First-principles data

AlCu (space group P-6m2), +1.6% (0001) biaxial strain; SevenNet-l3i5 (machine-learned potential); lowest q = 0 optical phonon frequency ν_opt (minus sign if imaginary): 172.8 cm^-1
ordered Hf0.5Zr0.5O2 (space group P-4m2), uniaxially strained by -3% along [001], zero transverse strain; GW (G0W0 from LDA); theoretical band gap: 5.82 eV
Cu2Al2SbPCl2 (space group C2); PBE; smallest first-neighbour distance of copper: 2.190 angstrom; first-shell Cu bond distance (max.): 2.190 angstrom
AsNaSeTe (space group R3m); PET-MAD-S 1.6 (machine-learned potential) (remark: without LO-TO splitting); maximum zone-center phonon frequency (no LO-TO splitting): 220 cm^-1
CoGe4Ni2Pd (space group Pm); MACE-MPA-0 (machine-learned potential); volume: 14.3 Å3/atom
ZrTiSi4 (space group F222), +3% shear strain between [100] and [010]; PBE; electronic DOS in a window of about ±0.2 eV centered on the Fermi energy: 0.356 states/eV per atom; energy relative to the unstrained structure: 4.178 meV atom⁻¹; tangential stress: 2.886 GPa
ordered Ga0.5Al0.5 (space group C2/m), +3% (001) biaxial strain; r2SCAN (remark: doubtful: the k-mesh, or the interpolation on it, may be too coarse); electronic DOS in a window of about ±0.2 eV centered on the Fermi energy: 0.350 states/eV per atom
HfS2Se2Sn, two-dimensional structure, uniaxially strained by +1.5% along a shortest lattice vector; r2SCAN (remark: doubtful); electron affinity (EA): 6.12 eV
ZnCdSe2 (space group P3m1); r2SCAN; m_e*: 0.11 m_0
HfNW (space group Cm); RPBE (remark: doubtful: it includes the strain energy of another functional's geometry); formation energy from the elements: -0.62 eV per atom
S2Ti (space group Pca2_1); PBE; volume: 17.5 Å3/atom; vs experiment: S2Ti (C2/m): volume 39.12 Å³/atom (diffraction)
Fe4InLiO8 (space group F-43m); rSCAN (remark: not the ground state; doubtful); largest atomic spin magnetic moment: 4.134 μ_B
ZrSeTe (space group P63mc); optB88-vdW; formation energy from the elements: -1.11 eV per atom
SrBe3O4 (space group P-62c); revPBE; volume: 10.6 Å3/atom; vs experiment: volume 10.21 Å³/atom (diffraction)
Zn2InAlO5 (space group P63/mmc), -1% biaxial strain in the (0001) plane; LDA; theoretical minimum direct band gap: 1.665 eV
S3Zr (space group P2_1/m); GFN1-xTB (tight binding) (remark: doubtful: it relaxed to a cell whose proportions differ from the given one's by over 8%); incompressibility: 54 GPa
A-site-ordered perovskite BiCu3Mn4O12; PBE+U; formation energy from the elements: -1.54 eV per atom
TaMoS4 (space group P-6m2); PBE+D3(BJ) (remark: without LO-TO splitting); maximum zone-center phonon frequency (no LO-TO splitting): 447 cm^-1
Hf3NO4Zr2 (space group R3m); PBE; electronic DOS in a window of about ±0.2 eV centered on the Fermi energy: 0.426 states/eV per atom
ordered ZnS0.5Se0.5 (space group P3m1), -1.5% (0001) biaxial strain; LDA (remark: without LO-TO splitting); maximum zone-center phonon frequency (no LO-TO splitting): 319 cm^-1
ordered Sn0.1Si0.4Ge0.5 (space group I-4m2); PET-OMat-S (machine-learned potential); second-order elastic constant C44: 53.73 GPa; ν_H: 0.224; Vickers hardness (empirical model): 6.624 GPa; aggregate compressional wave velocity V_P: 5.405 km/s; polycrystalline shear wave velocity: 3.223 km/s; Debye temperature Θ_D from the average sound velocity: 371.5 K
BN (space group P6_3/mmc), +1% (0001) biaxial strain; rVV10; theoretical minimum direct band gap: 3.534 eV; vs experiment: BN (hexagonal layered, P63/mmc): smallest direct gap 6.36 eV (film, 300 K, photocurrent excitation spectroscopy)
MgO6Zn5 (space group Cm), under uniaxial strain of +1.2% in the [100] direction; PBE+D3; m_e*: 0.19 m_0
Hg3S5SeZn3 (space group P3m1), +1% (0001) biaxial strain; WC; energy relative to the unstrained structure: 1.395 meV atom⁻¹; average in-plane stress (tensile positive): 0.925 GPa